Calculated properties

OFR2 run on hcp Ru finished: incompressibility = 344 GPa; vs experiment: bulk modulus = 321 GPa (hexagonal)
DFT-PBE run on orthorhombic perovskite F3MnNa finished: incompressibility = 60 GPa
BLYP run on cubic SrTiO3 in Pm-3m finished: incompressibility = 161 GPa; vs experiment: bulk modulus = 174 GPa
AM05, Reuss's bound, as under hydrostatic pressure run on BrCuSe3 in #53 finished: incompressibility = 12 GPa
B3LYP run on MgCu2-type Al2La finished: incompressibility = 64 GPa; vs experiment: bulk modulus = 69 GPa
revPBE run on pyrite FeS2 in Pa-3 finished: incompressibility = 147 GPa; vs experiment: bulk modulus = 143 GPa (pyrite, from single-crystal elastic constants)
BLYP run on wurtzite GaN finished: incompressibility = 156 GPa; vs experiment: bulk modulus = 210 GPa (hexagonal, Voigt average of measured single-crystal stiffnesses)
r²SCANh run on ferroelectric NNaO2 finished: incompressibility = 31 GPa; vs experiment: bulk modulus = 21.9 GPa (single crystal, X-ray diffraction in a diamond anvil cell)
PBE+D3 run on chalcopyrite CdGeAs2 in I-42d finished: incompressibility = 59 GPa; vs experiment: bulk modulus = 69.7 GPa
revPBE+D3 run on BaF4Mn in #36 finished: incompressibility = 50 GPa
BEEF-vdW run on cubic Co3O4 finished: incompressibility = 193 GPa; vs experiment: bulk modulus = 190.5 GPa (polycrystal, 295 K, resonant ultrasound spectroscopy)
vdW-DF3-opt2 run on hcp Re in #194 finished: incompressibility = 379 GPa; vs experiment: bulk modulus = 368 GPa
r²SCAN+rVV10 run on Fe5O12Tb3 in #230 finished: incompressibility = 173 GPa
optB86b-vdW run on pseudobrookite-type MgO5Ti2 finished: incompressibility = 168 GPa; vs experiment: bulk modulus = 158 GPa (karrooite (pseudobrookite type), disordered cations, K' fixed at 4, high-pressure X-ray diffraction)
DFT (LDA) run on hcp Tc finished: incompressibility = 343 GPa; vs experiment: bulk modulus = 278 GPa (hcp, polycrystal, 298 K)
revPBE+D3, Reuss's bound, as under hydrostatic pressure run on PbFeO(BO3) in Pnma (remark: D3 may have made this false) finished: incompressibility = 59 GPa